DFT results

With DFT-PBEsol, we obtain for In₂Ga₂Al₃P₇ [I-4m2] (under uniaxial strain of -2% in the [001] direction) a volume of 21.5 Å³ per atom.
With DFT-r2SCAN, we obtain for ordered InP₀.₅Sb₀.₅ [P3m1] (P3m1 chemical order, 25% hetero-pairs) a volume of 30.3 Å³ per atom.
With DFT-r2SCAN, we obtain for TiCu₃O₄ [P2/m] (at 3 GPa) a volume of 11.2 Å³ per atom.
Calculations on TaNbO₅ [Pmm2] with DFT-PBE yield a volume of 14.2 Å³ per atom.
With AM05, we obtain for PtNiGeSi [P21/m] a volume of 14.1 Å³ per atom.
Calculations on Y₃Pt₂Ga₉ [Immm] with DFT-PBE yield a volume of 18.8 Å³ per atom.
With DFT-PBE, we obtain for ordered TlMg₀.₅Zn₀.₅H₃ [Fm-3m] a volume of 12.9 Å³ per atom.
With EAM (force field), we obtain for FeCoPt₂ [Fm-3m] (remark: not the ground state) a volume of 12.4 Å³ per atom.
Calculations on Na₂Li₆CrO₆ [P6₃cm] with PBE+U yield a volume of 11.0 Å³ per atom.
Calculations on TiTa₂NbN₄ [P2/m] (at 1.5 GPa) with DFT-PBEsol yield a volume of 10.2 Å³ per atom.
With MACE-MPA-0 (machine-learned potential), we obtain for BiRuO3 [R3c] a volume of 12.8 Å³ per atom.
With PET-OMat-S (machine-learned potential), we obtain for chalcopyrite copper indium disulfide [I-42d] (-3% equibiaxial strain in (100)) a volume of 21.2 Å³ per atom. When unstrained CuInS2 (I-42d) is measured, the volume is 21.20 Å³/atom (diffraction).
Calculations on beta-quartz germanium(IV) oxide with optB88-vdW yield a volume of 16.6 Å³ per atom. In experiments on GeO2 (P42/mnm), the volume is 9.26 Å³/atom (diffraction).
Calculations on SrAl₂ZrO₆ [I-42m] (at 10 GPa) with rigid-ion Morse (force field) yield a volume of 9.9 Å³ per atom.
With PBE+D3(BJ), we obtain for TeSe5 [P2] a volume of 25.5 Å³ per atom.
Calculations on CrSnF₆ [R-3] with SevenNet-l3i5 (machine-learned potential) yield a volume of 15.4 Å³ per atom.